Simulation summary

Compound	Space group	Case	measured	Theory	Remark	Result
diamond-cubic Ge	Fd-3m	(110) surface plane, 4.0 Å slab, dangling bonds saturated with H	-	BLYP	-	theoretical smallest direct gap 2.158 eV
monoclinic ordered Ge0.3Si0.7	Cm	C_Ge (site 2 of 2), site fraction 1/9	-	DFT-PBE	-	substitution energy E_sub 1.22 eV
orthorhombic GeSe	-	two-dimensional (2D) nanosheet, layer count 3	GeSe (Pnma): band gap 1.26 eV (nanostructure, 4 layers, diffuse reflectance)	DFT-r2SCAN	-	theoretical band gap 1.09 eV
hexagonal ordered W0.5Mo0.5Se2	P-6m2	neutral v_Se (next to 3 Mo), 24-atom host supercell	W0.5Mo0.5Se2 (monolayer, P63/mmc): optical gap 1.63 eV (monolayer, 12 K, photoluminescence)	HSE06@PBE	-	theoretical widest gap in the density of states around EF 0.736 eV; theoretical ε(lowest unoccupied) − ε(highest occupied) 0.736 eV
hcp Au	P63/mmc	(0001) surface plane, 7.2 Å thick film	Au (fcc, Fm-3m): mean surface energy 1.4 J/m² (solid surface tension)	EAM (force field)	-	surface energy σ 1.17 J/m²
rocksalt AlN	-	-	AlN (P63mc): volume 10.43 Å³/atom (diffraction)	DFT-PBEsol	-	atomic volume 8.3 Å3/atom
tetragonal SrAg2Ge2	I4/mmm	Ba_Sr, site fraction 1/5	-	WC	doubtful: it includes the strain energy of another functional's geometry	substitution energy E_sub 0.08 eV
monoclinic NiCu4Al5	Cm	-	-	DFT-PBEsol	-	density of states N(E) averaged over approximately EF ± 0.2 eV 0.239 states/eV per atom
cubic SrF2	Fm-3m	(311) surface, 10.6 Å film	-	DFT-PBEsol	-	E_vac − E_CBM 0.85 eV
tetragonal ordered Hg0.5Cd0.5Te	P-4m2	-	-	DFT-PBE	-	elastic stiffness constant C44 21.31 GPa; ν_VRH 0.336; speed of sound (longitudinal, polycrystalline) 3.076 km/s; polycrystalline transverse sound velocity 1.529 km/s; Debye temperature (elastic) 155.0 K
triclinic Mg4Ge2SnSiN8	P1	-	-	DFT-PBE	-	ΔE_mix vs. Pc Mg2GeSiN4 and Pc Mg2GeSnN4 18.80 meV/atom
orthorhombic TaWSi4	Cmmm	-	-	DFT-PBEsol	-	density of states N(E) averaged over approximately EF ± 0.2 eV 0.238 states/eV per atom
WGeSi	Cmmm	(010) surface, 12.0 Å film	-	MACE-MPA-0 (machine-learned potential)	-	surface energy σ 1.68 J/m²
Ti5C2N3	C2/m	-	-	PET-MAD-S 1.6 (machine-learned potential)	-	bulk modulus B0 265 GPa
tetragonal ordered InSb0.5As0.5	P-4m2	-	-	DFT (LDA)	-	theoretical ε(lowest unoccupied) − ε(highest occupied) 0.000 eV
monoclinic Mn2AlAs	P21	Si_Al, x_Si = 12.5%	-	DFT-PBE	doubtful: the average over energy may be far from the value at the Fermi level itself, and can even change the other way	density of states N(E) averaged over approximately EF ± 0.4 eV 0.667 states/eV per atom; spin polarisation of the electronic states near the Fermi level -16.68 %